SevenNet-l3i5 (machine-learned potential) gives TlTaO4 (space group Cmc21) (remark: doubtful) a V/N of 14.4 A^3/atom. GFN1-xTB (tight binding) predicts that ordered Sn₀.₂₅Si₀.₇₅ (space group Fmm2, #42) (uniaxial ε_[001] = +3%, ε_⊥ = 0) has a lowest optical-branch frequency at the BZ center (negative for an imaginary mode) of 84.76 cm^-1. MACE-MPA-0 (machine-learned potential) predicts that Sr₂PtO₂S₂ (space group Imm2, #44) (remark: without LO-TO splitting) has a maximum zone-center phonon frequency (no LO-TO splitting) of 584 cm^-1. DFT (PBE) gives 2H-gallium antimonide (uniaxial ε_[112̄0] = -1.5%, ε_⊥ = 0) (remark: doubtful: the gap is so narrow that the bands may be crossed or inverted) a computed VBM–CBM gap of 0.08 eV. In the lab, GaSb (P63mc) shows a band gap of 0.84 eV (nanostructure, monochromated valence EELS onset). SevenNet-0 (machine-learned potential) gives ordered CdS₀.₃₇₅Se₀.₃₇₅Te₀.₂₅ (space group P4mm, #99) (remark: doubtful: it includes the strain energy of another functional's geometry) a formation enthalpy of -0.42 eV per atom. DFT-LDA gives a sheet of IrAsI (+3% in-plane biaxial strain) a near-Fermi-level density of states (DOS, window half-width ≈ 0.2 eV) of 0.818 states/eV per atom, a total energy per atom referenced to zero strain of 17.41 meV per atom and a mean in-plane 2D stress (positive = tensile) of 2.272 N/m. PW91 gives rock salt tantalum monocarbide a near-Fermi-level density of states (DOS, window half-width ≈ 0.2 eV) of 0.323 states/eV per atom and an average Fermi velocity of 9.389 10⁵ m/s. RPBE predicts that B1 rubidium chloride has a m_e* of 0.47 m_e. Experiment gives it an electron mass of 1.038 m_e (polaron mass, low temperature, cyclotron resonance). DFT (PBEsol) predicts that ordered Sc₀.₅In₀.₅N (space group C2/m, #12) (ε_biax = +1% in the (001) plane) has a total energy per atom referenced to zero strain of 2.379 meV per atom and an avg. in-plane stress (+ = tension) of 3.306 GPa. PET-MAD-S 1.6 (machine-learned potential) gives ZrS2 (space group Pca21) a ΔE relative to P42/nmc of -129.8 meV per atom. rev-vdW-DF2 gives MnHfO₂Br₂ (space group Pmm2, #25) (uniaxial ε_[010] = +3.6%, ε_⊥ = 0) (remark: doubtful) a directionally averaged hole effective mass (harmonic mean) of 1.891 m_e. DFT (PBEsol) gives body-centered cubic tungsten a single-crystal elastic constant C44 of 152.2 GPa. When it is measured, the C44 is 151 GPa (bcc, single crystal, 298 K). DFT (PBE) predicts that ordered Mg₀.₅Zn₀.₅Te₀.₂₅Se₀.₇₅ (space group Fmm2, #42) (ε_biax = +1.5% in the (001) plane) has a V/N of 27.1 A^3/atom. PET-OMAD-S (machine-learned potential) gives LiPt₆Zn (space group P4/mmm, #123) a single-crystal elastic constant C44 of 110.0 GPa. r2SCAN meta-GGA predicts that Li2BiNbO6 (space group R-3) has a directionally averaged hole effective mass (harmonic mean) of 1.998 m_e. DFT (PBEsol) gives PtCu (space group Pm-3m) a near-Fermi-level density of states (DOS, window half-width ≈ 0.2 eV) of 1.075 states/eV per atom and an average Fermi velocity of 3.038 10⁵ m/s. WC predicts that ordered Hf₀.₅Ti₀.₅O₂ (space group Pmmm, #47) (+1.5% [010] uniaxial strain) has a computed direct band gap of 1.950 eV. DFT (PBEsol) predicts that magnesium germanium nitride (space group R3m, #160) (ε_biax = +0.75% in the (0001) plane) has a total energy per atom referenced to zero strain of 1.357 meV per atom and an avg. in-plane stress (+ = tension) of 2.476 GPa. AM05 predicts that Zr₂TaMoSi₄ (space group Pmm2, #25) (at the lattice parameters of Ti₂TaMoSi₄) has a near-Fermi-level density of states (DOS, window half-width ≈ 0.2 eV) of 0.423 states/eV per atom. DFT (PBE) gives zinc-blende CdS (space group F-43m) (-1.5% biaxial strain in the (001) plane) a density ρ of 4.641 g/cm³, an average nearest-neighbor distance ⟨d_NN⟩ of 2.561 Å, a min. Cd–1NN distance of 2.561 Å, a maximum first-shell Cd–neighbour separation r_max of 2.561 Å and a strain perpendicular to the (001) plane of 2.089 %. Experiment gives unstrained CdS (cubic, F-43m) a density of 4.82 g/cm³. SevenNet-l3i5 (machine-learned potential) predicts that AsAlN₂ (space group P3m1, #156) (remark: doubtful: it relaxed to a cell whose proportions differ from the given one's by over 8%) has a formation enthalpy of -0.37 eV per atom. DFT (PBE) gives ordered Ba₀.₅Sr₀.₅Zr₀.₅Ti₀.₅O₃ (space group Pmmm, #47) a directionally averaged hole effective mass (harmonic mean) of 1.346 m_e. PET-OMat-S (machine-learned potential) predicts that SrRuO3 (space group I4/mcm) (+3% uniaxial strain along [110]) has a total energy per atom referenced to zero strain of 6.584 meV per atom and a stress along the uniaxial loading direction (positive for tension) of 5.330 GPa. PET-OMAD-S (machine-learned potential) gives Ta₂Al₃C₄ (space group P6₃/mmc, #194) (remark: without LO-TO splitting) a maximum zone-center phonon frequency (no LO-TO splitting) of 860 cm^-1. DFT (PBE) predicts that ordered Ba₀.₅Sr₀.₅Bi₃ (space group P4/mmm, #123) (remark: doubtful) has a near-Fermi-level density of states (DOS, window half-width ≈ 0.2 eV) of 0.547 states/eV per atom. TPSS gives Ba₂ScTaO₆ (space group P4/mmm, #123) a formation enthalpy of -3.22 eV per atom. PET-OMat-S (machine-learned potential) gives AgAuClBr (space group P3m1, #156) (remark: without LO-TO splitting) a maximum zone-center phonon frequency (no LO-TO splitting) of 141 cm^-1. DFT (PBE) gives CuCo₇O₈ (space group R3̄m, #166) (at the lattice parameters of LiCo₇O₈) a computed VBM–CBM gap of 0.00 eV. GW (G0W0 from PBE) gives zinc blende Si₀.₅Ge₀.₅ (space group F4̄3m, #216) (ε_biax = -1.2% in the (110) plane) a computed VBM–CBM gap of 0.90 eV. As measured, Si0.5Ge0.5 (alloy, amorphous) has an optical gap of 1.43 eV (film, hydrogenated a-Si,Ge:H, about 50 at.% Ge, magnetron sputtered, Tauc plot). DFT (PBE) predicts that Pb₄C₃Ge (space group P4̄m2, #115) (at p = 4 GPa) (remark: doubtful) has a near-Fermi-level density of states (DOS, window half-width ≈ 0.2 eV) of 0.154 states/eV per atom. PET-OMat-S (machine-learned potential) gives rubidium tetrafluoromanganate(II) (space group I4/mmm, #139) (ε_biax = +0.75% in the (001) plane) a total energy per atom referenced to zero strain of 0.472 meV per atom and an avg. in-plane stress (+ = tension) of 0.532 GPa. RPBE predicts that TiInN₂ (space group P4/mmm, #123) has a V/N of 11.9 A^3/atom.